| Crystal | Space group | Functional | Atomic volume [Å3/atom] | experiment |
|---|---|---|---|---|
| Mo1 Ni4 Pt3 | No. 139 | r2SCAN | 13 | - |
| Ca2Ir2ZnGe3 | Cm | r2SCAN | 19 | - |
| La1 O8 S2 Tl1 | No. 166 | r2SCAN | 14 | - |
| LaMgCuSi2 | I-4m2 | r2SCAN | 19 | - |
| Ag10 Ca1 Y1 | No. 47 | r2SCAN | 21 | - |
| Ba3ZnRu2O9 | P-3m1 | r2SCAN | 13 | - |
| Rh5SnSi | P4/mmm | r2SCAN | 15 | - |
| Ba1 O3 Sn1 | No. 166 | r2SCAN | 15 | Ba1 O3 Sn1 (Pm-3m): volume = 13.87 Å³/atom (diffraction) |